DFT results

Within PBEsol, the (10-10) surface of SrIn5 (space group #191) (9.0 Å thick film) is found to have a work function of 3.88 eV. Within HSE06, a (010) film of Ta3Mo2Rh (about 13 Å thick ({110} on the underlying cubic axes), with W for the outermost Mo) is found to have a work function of 4.95 eV. Within r2SCAN, the (110) surface of Pt4AuCu (space group #123) (5.9 Å thick film) is found to have a work function of 5.45 eV. Within BEEF-vdW, the (101) surface of Sc3SnO (space group #127) (12.7 Å thick film) is found to have a work function of 3.20 eV. The (100) surface of MgCoGe (space group #129) (5.8 Å thick film) was studied in r2SCAN, where its work function equals 4.21 eV. The (311) surface of fluorite protactinium dioxide (8.1 Å thick film) was studied in HSE06, where its work function equals 2.91 eV. A nanosheet of TaSe2 (tantalum diselenide) (space group #166) (4 ML) was studied in vdW-DF2, where its work function equals 5.08 eV. Experimentally, TaSe2 (P63/mmc) has a work function of 5.5 eV (film, 4 layers, in-situ ultraviolet photoemission). The (001) surface of Au8Sn (space group #139) (6.1 Å thick film) was studied in PBEsol, where its work function equals 4.89 eV.